| Crystal | Space group | observed | Method | Result |
|---|---|---|---|---|
| HfMoSb₄ | Cm | - | r2SCAN+rVV10 | magnetic moment 0.00 μB/atom |
| Sr₄Nb₃O₉ | Immm | - | r2SCAN+rVV10 | formation energy -2.95 eV/atom |
| Ba₂Pd₄Sb₂Te | P3̄m1 | - | DFT-r2SCAN | magnetic moment 0.00 μB/atom |
| B₂TeO₆ | P2₁/c | - | DFT-r2SCAN | formation energy -1.81 eV/atom |
| NaAlSiO₄ | P1 | NaAlSiO4 (phase not stated): formation enthalpy -2092.8 kJ/mol (298 K) | r2SCAN+rVV10 | formation energy -2.99 eV/atom |
| La₃Th₅P₈ | R3̄m | - | PBEsol, at 300 K with vibrations | volume at 300 K with vibrations by PBEsol 25.34 Å³ per atom |
| KH₂PO₃S | Cm | - | crystal optics for second-harmonic generation (r2SCAN's bands, shifted to HSE06's gap) | shortest phase-matched harmonic 258 nm; birefringence at 1064 nm 0.080 |
| GeF₃ | R3̄ | - | r2SCAN, an upper bound | depth of the polar well 0.0 meV per atom; barrier to reversing the polarisation 0.0 meV per atom |
| YIn(BO₃)₂ | R3̄ | - | DFT-HSE06 | calculated band gap 5.90 eV |
| Zr₆ReTe₂ | P6̄2m | - | anisotropic Eliashberg theory in PBEsol | superconducting temperature by anisotropic Eliashberg theory 6.0 K |
| Hg₂AlPSe₂ | Imm2 | - | DFT-HSE06 | magnetic moment 0.00 μB/atom |
| vacancy-ordered double perovskite Cs₂ZrCl₆ | - | density 3.33 g/cm³ (cubic) | r2SCAN+rVV10 | density 3.45 g/cm³; energy above competing phases -161 meV/atom; cohesive energy 4.11 eV/atom |
| Sr3Cu2Sc2O5S2 | I4/mmm | band gap 3.14 eV (undoped) | DFT-HSE06 | calculated least direct gap 3.10 eV |
| CsNbWO6 | Imma | CsNbWO6 (alloy, Fd-3m): band gap 3.5 eV (diffuse reflectance) | DFT-HSE06 | calculated least direct gap 4.41 eV; calculated band gap with spin-orbit coupling 4.03 eV; density 6.02 g/cm³; energy above competing phases -20 meV/atom |
| Ag₂SbTe₃ | P3̄m1 | - | r2SCAN+rVV10 | share of sunlight that a flat surface absorbs 39 %; plasmonic quality −ε1/ε2 at 633 nm 0.00; reflectance at 633 nm 57 %; transmittance of daylight through a film 10 nm thick 12 %; contrast of the reflectance between polarisations at 633 nm 15 points; mean ε2 of the transitions between bands from 800 to 2500 nm 20.5 |
| CrB4 | Pnnm | - | PBEsol, quasi-harmonic to first order | mean linear thermal expansion at 300 K by PBEsol 5.2 10⁻⁶/K; mean linear thermal expansion from 300 to 1000 K by PBEsol 7.7 10⁻⁶/K; mean Grüneisen parameter at 300 K by PBEsol 1.30 |